With MN15, we obtain for F$_2$H$_{18}$N$_2$PdSn$_6$ (C2/m, No. 12) (P = 6 GPa) a theoretical smallest direct gap of 4.572 eV.

Calculations on LaCoZn6 (P4/mmm) with r2SCAN (remark: not the ground state) yield a bulk modulus of 77 GPa.

With r2SCAN+rVV10, we obtain for C$_6$H$_{14}$N$_8$NiO$_2$ (P2$_1$/c, No. 14) (P = 2 GPa) (remark: doubtful) an electron effective mass of 1.53 m_e.

With PBEsol, we obtain for Cd$_4$Mg$_3$S$_2$Te$_6$Zn (Cm, No. 8) ([010]–[100] shear strain: +4.5%) a theoretical band gap of 0.9 eV.

Calculations on As$_4$Ni$_4$Y$_3$ (Immm, No. 71) with optB88-vdW (remark: doubtful: it includes the strain energy of another functional's geometry) yield a formation energy of -0.9 eV/atom.

With PBEsol, we obtain for NbCoPtAl (F-43m) a density of states within about 0.2 eV of the Fermi level of 0.885 states/eV per atom, a mean Fermi velocity of 2.532 10⁵ m/s, a spin polarisation near the Fermi level of -50.91 % and a largest spin moment on one atom of 1.184 μB.

Calculations on AuP$_2$Sn$_4$ (C2/m, No. 12) with HSE06 yield a theoretical band gap of 0.0 eV.

Calculations on B$_6$Lu$_2$Mg (P6/mmm, No. 191) (ordered P6/mmm structure with 33% unlike-atom pairs) with PBEsol yield a formation energy of -0.5 eV/atom.

With r2SCAN, we obtain for FeGeNi$_2$ (Fm$\bar{3}$m, No. 225) a density of states within about 0.2 eV of the Fermi level of 0.572 states/eV per atom, a mean Fermi velocity of 4.517 10⁵ m/s, a spin polarisation near the Fermi level of -29.20 % and a largest spin moment on one atom of 3.059 μB.

With HSE06, we obtain for AsBaSr (I4/mmm, No. 139) a theoretical band gap of 0.0 eV.

With r2SCAN, we obtain for an atomically thin sheet of HfS$_2$Se$_2$Ta a work function of 5.0 eV.

Calculations on CrPt$_6$V (P4/mmm, No. 123) ((001) biaxial strain, ε$_∥$ = +1.5%, ε$_⊥$ = 0) with BEEF-vdW yield a density of states within about 0.2 eV of the Fermi level of 1.078 states/eV per atom, a spin polarisation near the Fermi level of 50.10 %, a largest spin moment on one atom of 3.258 μB, an energy relative to the unstrained cell of 8.853 meV/atom and a mean in-plane stress, positive in tension of 6.156 GPa.

When unstrained CCuNS (beta, hexagonal (rhombohedral), R3m) is measured, the band gap is 3.6 eV (powder, UV-visible absorption). With GLLB-SC, we obtain for beta-CCuNS (R3m, No. 160) (uniaxially strained by -0.8% along [11$\bar{2}$0]) a theoretical band gap of 4.1 eV.

Calculations on AsS (C2/c, No. 15) (P = 4.5 GPa) with rev-vdW-DF2 yield a longest distance from As to its first shell of neighbours of 2.283 Å and a change in volume of -16.24 %.

With MACE-MPA-0 (machine-learned potential), we obtain for Co$_4$Nb$_8$Sb$_3$Sn (Cm, No. 8) a volume of 17 Å³/atom.

Calculations on C$_{12}$H$_{10}$Cl$_2$HgN$_2$O$_4$ (P$\bar{1}$, No. 2) (-4.5% (001) biaxial strain) with HSE06+D3 (remark: doubtful) yield a hole mass (harmonic mean over directions) of 1.953 m_e.